Simulation summary

formula	symmetry	functional	cell volume per atom [Å^3/atom]	experiment
ZrNbGa	I4/mmm	DFT (r2SCAN)	18.9	-
InPt2SrSi	P4/nmm, No. 129	DFT (r2SCAN)	20.5	-
Al3Cu2Mg9Si7	P-6, No. 174	DFT (r2SCAN)	17.7	-
Sr2Si	P63/mmc, No. 194	DFT (r2SCAN)	31.7	Sr2Si (Pnma): volume 33.35 Å³/atom (diffraction)
Ba2PbSi2O6(SO4)	Pnma	DFT (r2SCAN)	15.3	volume 15.13 Å³/atom (296 K, diffraction)
La2Pd3Sn2	C2/m	DFT (r2SCAN)	23.2	-
Ba2CaAlSi2	Ibam	DFT (r2SCAN)	29.9	-
VNiFr2S4	Fddd, No. 70	r2SCAN+rVV10	29.3	-
Fe3MnB4	Pm, No. 6	DFT (r2SCAN)	8.2	-
Ca2La	Cmcm	DFT (r2SCAN)	41.3	-
Mn2CsP6O18	P-1, No. 2	r2SCAN+U	14.6	-
Rh3Ta4	P6/mmm, No. 191	DFT (r2SCAN)	16.2	-
GaPd5Sb	P4/mmm, No. 123	DFT (r2SCAN)	16.5	-
C16H26Cl2CoN2O2	P-1	r2SCAN+rVV10	8.9	-
KNaTiS3	Cmcm	r2SCAN+rVV10	25.3	-
ordered Hf1.5Ti1.5In	Pmmm, No. 47	DFT (r2SCAN)	20.0	-
CeNa2Rb3F9	P-3m1, No. 164	DFT (r2SCAN)	17.9	-
AuAg5Ba8	I-4, No. 82	DFT (r2SCAN)	39.0	-
C7H13EuN2O12	P-1, No. 2	r2SCAN+rVV10	9.0	-
Pd6ZrLa	P4/mmm, No. 123	DFT (r2SCAN)	17.2	-
VHSe2	R3m	r2SCAN+rVV10	15.1	-
IrTa2B2	Immm, No. 71	DFT (r2SCAN)	11.9	-
CoPdSi4	R-3m	DFT (r2SCAN)	14.0	-
Cs2CuHgBr6	I4/mmm	r2SCAN+U+rVV10	32.5	-
Ni8Co2V	C2/m, No. 12	DFT (r2SCAN)	10.7	-
GaRuCa	P4/nmm, No. 129	DFT (r2SCAN)	21.4	-
InBi2CaO6	R3, No. 146	DFT (r2SCAN)	14.8	-
Ga2IrNi3Mn2	P-4m2, No. 115	DFT (r2SCAN)	12.6	-
Bi2Ag2O2SeS	P4mm, No. 99	DFT (r2SCAN)	18.5	-
Au6PdHf	C2/m, No. 12	DFT (r2SCAN)	17.4	-
PtNi3La2Sb4	P-4m2, No. 115	DFT (r2SCAN)	20.9	-
WMnNi6	P4/mmm	DFT (r2SCAN)	11.4	-